Calculated properties

Calculations on HfNb₂O₄ (space group I4₁/amd) with PET-OMat-S (machine-learned potential) (remark: doubtful: this method may have relaxed the cell to another structure than the given one) yield a lowest optical phonon at the zone centre (negative if imaginary) of -267.4 cm⁻¹. Calculations on BaHfP₂ (space group R-3m) with LDA yield a volume of 23.1 Å³ per atom. Calculations on RbAgF₂ (space group R-3m) with PBEsol (remark: without LO-TO splitting) yield a top optical phonon of 482 cm⁻¹. With r2SCAN, we obtain for MgCu₂GeSe₄ (space group I-42m) a lowest optical phonon at the zone centre (negative if imaginary) of 60.38 cm⁻¹. When P (Cmce) is measured, the volume is 19.03 Å³/atom (293 K, diffraction). Calculations on black P (space group Cmce) with SCAN+rVV10 yield a volume of 19.6 Å³ per atom. In experiments on AlP (zincblende, F-43m), the band gap is 2.45 eV (298 K, indirect). Calculations on AlP (space group P4₂/mnm) with r²SCAN+D3(BJ)-ATM yield a calculated band gap of 2.15 eV. Calculations on ordered Cs₁.₅Rb₀.₅Se (space group P-4m2) with PET-MAD-S 1.6 (machine-learned potential) yield an elastic constant C44 of 3.84 GPa, a Poisson's ratio (Hill average) of 0.323, a longitudinal speed of sound in a polycrystal of 2.347 km/s, a transverse speed of sound in a polycrystal of 1.199 km/s and an elastic Debye temperature of 109.5 K. With PET-OMAD-S (machine-learned potential), we obtain for SrMgSn₂Al (space group I-4m2) a bulk modulus of 40 GPa.